AgAlSTe (R3m) was studied in SevenNet-l3i5 (machine-learned potential), where its lowest Γ-point phonon frequency excluding acoustic modes (imaginary reported as negative) equals 41.87 1/cm.

GaAl2PAs2 (Cm) ((001) plane strained biaxially by -2.25%) was studied in SevenNet-0+D3(BJ) (machine-learned potential), where its strain energy Es equals 8.085 meV/atom and its mean biaxial stress (tension positive) equals -2.606 GPa.

Experimentally, unstrained MgS (rock salt, Fm-3m) has a static permittivity of 11. Within DFT-PBEsol, B4 MgS ((0001) plane strained biaxially by +1.6%) is found to have an ε(0) of 6.9.

AuSbTeSe (R3m) was studied in DFT (r2SCAN), where its cell volume per atom equals 25.2 Å³ per atom.

Within PET-MAD-S 1.6 (machine-learned potential), SnSi3Se8 (P-4) is found to have a ΔHf of -0.48 eV atom⁻¹.

Within DFT (r2SCAN), BaSrHfZrO6 (P2/m) (under 8 GPa pressure) is found to have a cell volume per atom of 13.7 Å³ per atom.

Within DFT-PBE, Mn4SeTe3 (P4mm) ((001) plane strained biaxially by -0.5%) is found to have a maximum spin magnetic moment on a single atom of 3.572 μ_B.

Within SCAN, HfZr2TiSi4 (Pmm2) (under 9 GPa pressure) is found to have a calculated energy gap of 0.00 eV.

Sn3C2 (R3m) was studied in rev-vdW-DF2, where its mass per unit volume equals 6.392 g/cm3, its average nearest-neighbour interatomic distance equals 2.192 Å, its a-axis lattice constant equals 3.509 Å, its c-axis length equals 55.56 Å and its average distance from the Sn site to the atoms in its nearest-neighbour shell equals 2.309 Å.

Ge3SnO8 (P2/m) was studied in HSE06@PBE, where its calculated lowest direct band-gap energy E_dir equals 3.107 eV.

As measured, GaP (F-43m) has a highest zone-centre phonon of 365 cm⁻¹ (zincblende, quoted experimental phonon frequency). Within MACE-MPA-0+D3(BJ) (machine-learned potential), cubic GaP (remark: without LO-TO splitting) is found to have a highest phonon wavenumber at q = 0 (without LO–TO splitting) of 342 1/cm.

Within MACE-MPA-0 (machine-learned potential), NbO2 (I41/a) ((001) plane strained biaxially by +0.75%) is found to have a strain energy Es of 1.071 meV/atom and a mean biaxial stress (tension positive) of 1.891 GPa.